Simulation summary

| Crystal | Space group | Case | Functional | Result | expt. |
|---|---|---|---|---|---|
| GeAs2Se5 | P1 | no spin | r2SCAN+rVV10 | ρ<sub>calc</sub> 4.22 g/cc; E<sub>coh</sub> per atom 3.10 eV per atom | - |
| cubic germanium telluride | Fm-3m | - | r2SCAN+rVV10 | ρ<sub>calc</sub> 6.33 g/cc; decomposition energy (negative if stable) 49 meV atom⁻¹; E<sub>coh</sub> per atom 3.30 eV per atom | density 6.14 g/cm³ (halite); GeTe (R3m): cohesive energy 589 kJ/mol (heats of formation) |
| Pt<sub>2</sub>Ga<sub>3</sub>Si (platinum gallium silicide) | Pn-3m | - | r2SCAN | bulk elastic modulus 144 GPa | - |
| Pb2Fe2O5 | Pbcn | - | r2SCAN | largest atomic magnetic moment 3.46 Bohr magnetons; magnetization 0.00 T; energy gain of the FM state over the most stable alternative spin configuration -350 meV per magnetic atom | - |
| Nb<sub>6</sub>Mn<sub>6</sub>ZnGaSi<sub>4</sub> | P-62m | - | r2SCAN | average volume per atom 15.0 A^3/atom | - |
| α-Bi2O3 | P21/c | - | HSE06 | theoretical E<sub>gap</sub> 3.37 eV | band gap 2.8 eV (α, monoclinic) |
| LuFe4Si2 | Pnnm | (130) surface | r2SCAN | E<sub>surf</sub> 2.10 J m⁻² | - |
| KMnO2 | #63 | - | r2SCAN+U | modulus of rigidity (G) 20 GPa; Young's modulus 51 GPa | - |
| CrSnSeO<sub>4</sub> | P-1 | - | r2SCAN+U+rVV10 | largest atomic magnetic moment 2.37 Bohr magnetons; magnetization 0.00 T; energy gain of the FM state over the most stable alternative spin configuration -65 meV per magnetic atom | - |
| intermetallic Ni<sub>2</sub>Bi | C2/m | - | r2SCAN+rVV10 | average volume per atom 17.1 A^3/atom | - |
| Fe<sub>2</sub>HfO<sub>5</sub> (iron hafnium oxide) | Cmcm | - | r2SCAN | largest atomic magnetic moment 3.78 Bohr magnetons; magnetization 0.00 T; energy gain of the FM state over the most stable alternative spin configuration -148 meV per magnetic atom | - |
| LaNi<sub>6</sub>Si<sub>4</sub> (lanthanum nickel silicide) | P-6m2 | - | r2SCAN | net magnetization 0.00 μ_B/atom | - |
| betaII-lithium orthovanadate | - | - | r2SCAN | average volume per atom 10.5 A^3/atom | volume 10.65 Å³/atom (diffraction) |
| CaCu4O3 | Ima2 | - | r2SCAN | ρ<sub>calc</sub> 5.64 g/cc; decomposition energy (negative if stable) 47 meV atom⁻¹; E<sub>coh</sub> per atom 4.43 eV per atom | - |
| Ba<sub>2</sub>HfOS<sub>3</sub> | C2/m | - | r2SCAN | average volume per atom 24.5 A^3/atom | - |
| Zr<sub>2</sub>TaW<sub>3</sub>C<sub>3</sub> (zirconium tantalum tungsten carbide) | P4/mmm | - | r2SCAN | modulus of rigidity (G) 150 GPa; Young's modulus 381 GPa | - |
| Ti<sub>6</sub>Al<sub>2</sub>N (titanium aluminum nitride) | I4/mmm | - | r2SCAN | modulus of rigidity (G) 51 GPa; Young's modulus 137 GPa | - |
| Na<sub>3</sub>FeAs<sub>2</sub> (sodium iron arsenide) | Ibam | - | r2SCAN | largest atomic magnetic moment 3.25 Bohr magnetons; magnetization 0.00 T; energy gain of the FM state over the most stable alternative spin configuration -337 meV per magnetic atom | - |
| Pt<sub>2</sub>Ga<sub>2</sub>Te<sub>5</sub> (platinum gallium telluride) | C2/m | - | r2SCAN+rVV10 | ρ<sub>calc</sub> 7.95 g/cc; decomposition energy (negative if stable) 98 meV atom⁻¹; E<sub>coh</sub> per atom 3.78 eV per atom; Fermi-level density of states 0.13 per eV per atom | - |
| Ca<sub>4</sub>VO<sub>5</sub> (calcium vanadium oxide) | R-3m | - | r2SCANh | net magnetization 0.00 μ_B/atom | - |
| KTlBiF<sub>6</sub> (potassium thallium bismuth fluoride) | Pmmm | - | HSEsol | theoretical E<sub>gap</sub> 2.93 eV | - |
| CaMg(BO<sub>3</sub>)F | Pnma | - | r2SCAN | bulk elastic modulus 113 GPa | - |
| TiW2Fe | Fm-3m | (211) surface | r2SCAN | E<sub>surf</sub> 2.74 J m⁻² | - |
| thulium(III) sulfide | Pnma | - | r2SCAN | modulus of rigidity (G) 48 GPa; Young's modulus 123 GPa | - |
| CuPdO<sub>2</sub> (copper palladium oxide) | Pmmm | - | r2SCAN+U | average volume per atom 11.7 A^3/atom | - |
| YAg<sub>3</sub>PdO<sub>4</sub> (yttrium silver palladium oxide) | Cmce | - | r2SCAN | ρ<sub>calc</sub> 7.37 g/cc; decomposition energy (negative if stable) 70 meV atom⁻¹; E<sub>coh</sub> per atom 4.40 eV per atom | - |
| Ca<sub>3</sub>WInAs<sub>5</sub> (calcium tungsten indium arsenide) | P6<sub>3</sub>/m | - | r2SCAN | ρ<sub>calc</sub> 5.19 g/cc; decomposition energy (negative if stable) 271 meV atom⁻¹; E<sub>coh</sub> per atom 3.70 eV per atom; Fermi-level density of states 0.34 per eV per atom | - |
| TaVS<sub>6</sub> (tantalum vanadium sulfide) | P-1 | - | r2SCAN | ρ<sub>calc</sub> 4.64 g/cc; decomposition energy (negative if stable) 68 meV atom⁻¹; E<sub>coh</sub> per atom 4.60 eV per atom | - |
| TaFeC | P4/mmm | (110) surface | r2SCAN | E<sub>surf</sub> 2.11 J m⁻² | - |
| intermetallic Ti<sub>3</sub>NbFe<sub>8</sub>Sn<sub>4</sub> | Pm-3m | (210) facet | r2SCAN | E<sub>surf</sub> 1.78 J m⁻² | - |
| Mn<sub>2</sub>Fe<sub>2</sub>OsF<sub>15</sub> (manganese iron osmium fluoride) | C2/c | - | r2SCAN+U | modulus of rigidity (G) 22 GPa; Young's modulus 50 GPa | - |
| NaCaSb (sodium calcium antimonide) | P-62m | - | the relaxation of a second structure type (r2SCAN) | change in DFT band gap on going to the half-Heusler structure 0.60 eV; volume difference of the half-Heusler phase relative to the original structure 15.0 % | - |